Simulation summary

Ti3Ta5C4 (space group P3m1) (-1.5% uniaxial strain along [0001]) was studied in r2SCAN meta-GGA, where its strain-induced change in total energy equals 3.740 meV per atom and its applied uniaxial stress (σ > 0 for tension) equals -5.942 GPa.

Within DFT (PBEsol), Hf4NbN5 (space group I4/mmm) is found to have a density of 13.04 g/cm3, a nearest-neighbor distance averaged over all atoms of 2.213 Å, a unit-cell edge length a of 3.157 Å, a c of 22.41 Å and an average of the 6 shortest interatomic distances from the Nb site of 2.241 Å.

Within DFT (PBE), MgIn (space group P4/mmm) is found to have a lowest Γ-point phonon frequency excluding acoustic modes (imaginary reported as negative) of 123.8 cm-1.

Pt<sub>2</sub>Th (space group Fd-3m) was studied in MACE-MPA-0 (machine-learned potential) (remark: without LO-TO splitting), where its maximum zone-center phonon frequency (no LO-TO splitting) equals 205 cm-1.

Within DFT (PBEsol), Ge<sub>2</sub>InGaTe<sub>5</sub> (space group P3m1) is found to have a density of electronic states g(E) within roughly 0.2 eV on either side of the Fermi level of 0.321 states/eV per atom.

Within EAM (force field), Ta (space group Im-3m) (+2.4% uniaxial strain along [110]) is found to have a volume per atom of 18.1 Å^3/atom. In experiments on unstrained Ta (Im-3m), the volume is 18.06 Å³/atom (diffraction).

Within DFT (PBEsol), TiSc<sub>2</sub>SrO<sub>6</sub> (space group Pmc2<sub>1</sub>) is found to have an enthalpy of formation of -3.22 eV/atom.

Within PBE0@PBE, α-CsCl is found to have a calculated smallest direct gap of 7.425 eV. Experiment gives it a band gap of 8.3 eV.